compound, space group, case, measured, method, remark, result
tetragonal AsHMg2, No. 123, -, -, r²SCAN, -, volume 16.1 A^3/atom
rhombohedral Mg3O8Sn2Zn, No. 166, -, -, GGA-PBEsol, -, CBM effective mass 0.24 m₀
cubic arsenious oxide, -, -, bulk modulus = 7 GPa (synchrotron powder XRD equation of state), r²SCAN+D3(BJ), -, bulk modulus K 14 GPa
GeMoTe3, -, 2D sheet, -, GGA-PBEsol, -, ionisation energy 4.63 eV
tetragonal BiOSbZn, No. 129, at p = 3 GPa, -, r²SCAN, -, unit cell dimension a 3.970 Å; cell parameter along the c axis 9.911 Å; calculated density 8.762 g/cm3; average distance from each atom to its closest neighbor 2.533 Å; ⟨d⟩ from the Bi site to its 4 NNs 2.774 Å
orthorhombic Au2Bi2SbSn, No. 25, -, -, PW91, doubtful: it includes the strain energy of another functional's geometry, formation energy -0.03 eV per atom
tetragonal ordered Hf0.5Zr0.5O2, No. 88, (001)-plane biaxial strain: +1.5%, -, GGA-PBEsol, -, ΔE vs. the undeformed cell 8.505 meV atom⁻¹; average of the two in-plane principal stresses (tension taken as positive) 8.462 GPa
rutile palladium(IV) oxide, -, at p = 4 GPa, -, PW91, -, volume 10.9 A^3/atom
trigonal Ga2In2SSe3, No. 156, -, -, HSE, -, calculated band gap E_g 1.23 eV
In2GaAl2Sb5, Cm, -, -, SCAN, -, harmonic average of the effective mass of holes over crystal directions 0.079 m₀
trigonal ordered Sc0.5Ga0.5N, No. 156, -, -, MACE-MPA-0 (machine-learned potential), -, volume 13.1 A^3/atom
hexagonal barium hafnium sulfide (BaHfS3), No. 194, -, -, HSE06+D3(BJ), -, calculated band gap E_g 0.93 eV
hexagonal ordered MoSe1.5Te0.5, No. 187, "P3m1 chemical order, 15% hetero-pairs", -, PBE+D3(BJ), -, relative energy taking the P3m1 atomic ordering with 6% unlike-species pairs as zero 1.092 meV atom⁻¹
cubic rubidium aluminate (RbAlO2), No. 227, -, -, PET-OMat-S (machine-learned potential), -, Voigt–Reuss–Hill shear modulus 41.97 GPa; Hill-averaged Young's modulus 108.8 GPa; C11 112.9 GPa; C12 76.90 GPa; C44 73.16 GPa; Poisson's ratio (Hill) 0.296
monoclinic Al4Pt, No. 12, at p = 10 GPa, -, LDA, -, unit cell dimension a 8.719 Å; cell length b 2.818 Å; cell parameter along the c axis 6.502 Å; calculated density 7.180 g/cm3; average distance from each atom to its closest neighbor 2.601 Å; ⟨d⟩ from the Pt site to its 12 NNs 2.688 Å
tetragonal CPb3, No. 115, -, -, SCAN, -, density of states within about 0.2 eV of the Fermi energy 0.517 states/eV per atom